Task: estimate the r²SCAN result for MnP-type FeAs [Pnma] (+1.2% biaxial strain in the (010) plane).
Answer: calculated electronic band gap 0.00 eV
In the lab, unstrained FeAs (Pnma) shows a band gap of 0 eV (metallic, no gap).

Task: estimate the PBEsol result for Heusler TiFe2Sn [Fm-3m, no. 225] ((001) biaxial strain, ε = -1%) (remark: without LO-TO splitting).
Answer: highest phonon wavenumber at q = 0 (without LO–TO splitting) 281 cm-1

Q: What does PBE give for Er4V4In7 [I4/mmm, no. 139]?
A: The formation energy is -0.08 eV/atom.

Task: estimate the LAK result for TiMo3N4 [P-6m2, no. 187].
Answer: DOS near EF (about ±0.2 eV) 0.414 states/eV per atom